Computed values

CaInGe [P-62m, hexagonal] by PET-OMAD-S (machine-learned potential) → bulk modulus B 49 GPa
MnCuCoNi<sub>5</sub> [Pmmm, orthorhombic] by SevenNet-0 (machine-learned potential) → bulk modulus B 148 GPa
zinc germanium nitride (ZnGeN<sub>2</sub>) [R3m, rhombohedral] by DFT-PBE → bulk modulus B 145 GPa
Ge3Si5C5Sn3 [R3m] by PET-OMat-S (machine-learned potential) → bulk modulus B 102 GPa
Al<sub>6</sub>P<sub>5</sub>As [P3m1, trigonal] by PET-OMat-S (machine-learned potential) → bulk modulus B 79 GPa
rock-salt HfC [Fm-3m] by DFT-PBE → bulk modulus B 240 GPa [experiment: bulk modulus = 242 GPa (room-temperature experiment of Brown et al. 1966)]
Au<sub>3</sub>Al [Pm-3m, cubic], using the Au<sub>3</sub>Mg cell parameters by PET-OMAD-S (machine-learned potential) → bulk modulus B 135 GPa
indium bismuthide (InBi) [P6<sub>3</sub>mc, hexagonal] by DFT-PBE → bulk modulus B 30 GPa
Sr<sub>2</sub>GaVO<sub>6</sub> [Fm-3m, cubic] by DFT-PBEsol → bulk modulus B 178 GPa
wurtzite gallium arsenide by GFN1-xTB (tight binding) → bulk modulus B 54 GPa [experiment: GaAs (F-43m): bulk modulus = 74.9 GPa (300 K)]
scandium aluminate (ScAlO<sub>3</sub>) [R32, rhombohedral], ordered, space group R3, 29% unlike pairs by SevenNet-0 (machine-learned potential) → bulk modulus B 198 GPa [experiment: ScAlO3 (orthorhombic perovskite, Pnma): bulk modulus = 218 GPa (298 K)]
Cu<sub>3</sub>HgC [Pm-3m, cubic] by MACE-MPA-0 (machine-learned potential) → bulk modulus B 118 GPa